compound  space group  case  method  average volume per atom [Å³ per atom]  observed
Mg2ZnAs2  Ibam, No. 72  -  DFT (PBEsol)  20  -
cubic NaTaO3  Pm-3m  -  B3LYP  12  volume 12.15 Å³/atom (diffraction)
ScBiO4  Cmmm, No. 65  under an applied pressure of 4 GPa  PET-MAD-S 1.6 (machine-learned potential)  13  -
Y2Co3RuGe4  P-4m2, No. 115  -  MS0  16  -
Sr2ZnF6  I4/mmm, No. 139  -  DFT (r2SCAN)  14  -
PbCdSe2  P63mc, No. 186  -1.5% [11-20] uniaxial strain  DFT (LDA)  29  -
2H-NbS2  P63/mmc  +0.75% uniaxial strain along [1-100]  rev-vdW-DF2  19  -
C16H2Br2F10N4  P-1  -  vdW-DF2  13  volume 12.45 Å³/atom (100 K, diffraction)